First-principles data

Crystal & Space group & System & Method & Workfunction [eV] & experiment \\
\hline
Mo & Im-3m & (110) surface, 15.4 Å film & DFT (LDA) & 4.9 & work function 4.95 eV ((110) face) \\